First-principles data

formula	symmetry	system	method	magnetization M [Bohr magnetons per atom]	measured
ordered VW0.5Mo0.5Te4	P3m1	+1% biaxial strain in the (0001) plane, other dimensions held	DFT-PBE	0.16	-
PtFeCoNi	Pmm2	on the lattice of MnFeCoNi	DFT-PBEsol	1.15	unstrained Fe0.25Co0.25Ni0.25Pt0.25 (alloy, Fm-3m): saturation moment per atom 1.464 μB (magnetization isotherm at 50 K)